First-principles data

## PbSi₃CGe₃ in Pmm2
HISS+SOC results
remark: doubtful
calculated smallest direct gap: 0.914 eV

## InGa₃Al₂N₆ in Pmm2
r2SCAN results
calculated smallest direct gap: 1.887 eV

## ZnGaAsS in R3m
HSE06 results
calculated smallest direct gap: 1.894 eV

## indium vanadate-III
M05-2X results
calculated smallest direct gap: 8.321 eV

## Rb2AsOF5 in I4mm, -1% biaxial strain in the (110) plane
vdW-DF2 results
calculated smallest direct gap: 2.349 eV

## La₂Sc₂AlN₅ in R3m
r2SCAN results
calculated smallest direct gap: 0.575 eV

## BiSeCl in P21/m
DD-r2SCANH results
calculated smallest direct gap: 2.422 eV

## Au2CdZn3AlGaS8 in P1
DD-RSH-CAM results
calculated smallest direct gap: 2.820 eV

## NaAlSe₂ in R3̄m
PBEsol results
calculated smallest direct gap: 2.093 eV

## Cs₃Bi₂Br₉ (cesium bismuth bromide) in P3̄m1, +3% biaxial strain in the (0001) plane
evGW0@r2SCAN results
calculated smallest direct gap: 4.370 eV
experimental value: unstrained Cs3Bi2Br9 (trigonal layered perovskite derivative, P-3m1): optical gap 2.6 eV (powder, UV-vis diffuse reflectance)

## CaMg₂Bi₂ in P3̄m1, -1.5% biaxial strain in the (0001) plane
PBEsol results
calculated smallest direct gap: 0.664 eV

## Be₂SSe in I4̄2d, at 4 GPa
HSE06 results
calculated smallest direct gap: 3.619 eV

## Sn₂CN₄ in Aea2, +2.4% uniaxial strain along [001]
r2SCAN results
calculated smallest direct gap: 2.028 eV

## Na₂Li₂CaP₂ in R3̄m
LDA results
calculated smallest direct gap: 1.253 eV

## NaSr₂AcTe₂Se₂ in P2/m, +1% uniaxial strain along [010]
DD-r2SCANH results
calculated smallest direct gap: 2.693 eV

## Al₂O₃ (aluminum oxide) in P6₃/mmc
DD-r2SCANH results
calculated smallest direct gap: 8.024 eV
experimental value: Al2O3 (R-3c): band gap 8.8 eV

## YTlSe2 in P63/mmc
HSE06 results
calculated smallest direct gap: 2.855 eV

## CdZrO3 in Pnma, on the lattice of CaZrO3
optB88-vdW results
calculated smallest direct gap: 2.510 eV

## Hg₂Zn₃S₅ in R3m
evGW0@r2SCAN results
calculated smallest direct gap: 1.579 eV

## In₃Al₂P₂As₃ in Imm2, +4.5% shear strain between [100] and [001]
MS0 results
calculated smallest direct gap: 1.028 eV

## BeZn₂STeSe in C2
HSE06 results
calculated smallest direct gap: 2.626 eV

## N (nitrogen) in P4₂/mnm, at 3 GPa
r2SCAN results
calculated smallest direct gap: 7.221 eV
experimental value: N2 (Pa-3): optical gap 8.5 eV (film, 6 K, VUV absorption)

## BaLiN in I4mm
HSE06 results
calculated smallest direct gap: 1.889 eV
hole mass (harmonic mean over directions): 0.751 m_e

## HfO₂ (hafnia) in Pmn2₁, +1.12% shear strain between [100] and [010]
LDA results
calculated smallest direct gap: 3.910 eV
experimental value: unstrained HfO2 (phase not stated): smallest direct gap 5.9 eV